Computed values

MgCdZn2SeS3 in Cm | PBEsol | mean electron effective mass: 0.15 m_e
TlAsSe3 in #4, neutral Se_{As}, pure-element reservoirs, 40-atom supercell | r²SCAN+SOC (remark: doubtful: it includes the strain energy of another functional's geometry) | formation energy: 1.13 eV
post-perovskite CaIrO3 | optB88-vdW | net magnetic moment: 0.00 μB/atom; vs experiment: saturation moment per atom 0.008 μB (polycrystal, 5 K, SQUID magnetometry)
sapphire (Al2O3), Mn_{Al}, site fraction 1/16 | HSE06 | calculated gap between filled and empty levels: 2.857 eV | net spin moment of the cell: 4 μB | largest spin moment on one atom: 3.732 μB
Y2InN in Cmcm, (001) surface, 9.6 Å film | r2SCAN | work function: 3.01 eV
CuCoCl3Br in #1 | LDA | net magnetic moment: 0.67 μB/atom
Na2Li2MgZnTe4 in #8 | PBEsol (remark: doubtful) | mean electronic relative permittivity: 6.215 | long-wavelength refractive index (mean over directions): 2.493
B11 TiAg, Cd_{Ti}, site fraction 1/16 | r2SCAN | density of states within about 0.4 eV of the Fermi level: 0.550 states/eV per atom
Pt2Sn5 in R-3m, (10-11) surface, 11.7 Å film | r2SCAN | work function: 4.29 eV
BaScAs in P4/nmm, (101) surface, 15.9 Å film | r2SCAN | surface energy: 0.85 J/m2
Ba-Co-Ga compound BaCo2Ga5 in #71 | N12 | calculated band gap: 0.00 eV
In3Al2Sb5 (indium aluminum antimonide) in #160, (11-20) surface plane, 6.8 Å slab | HSE06 | electron affinity: 4.43 eV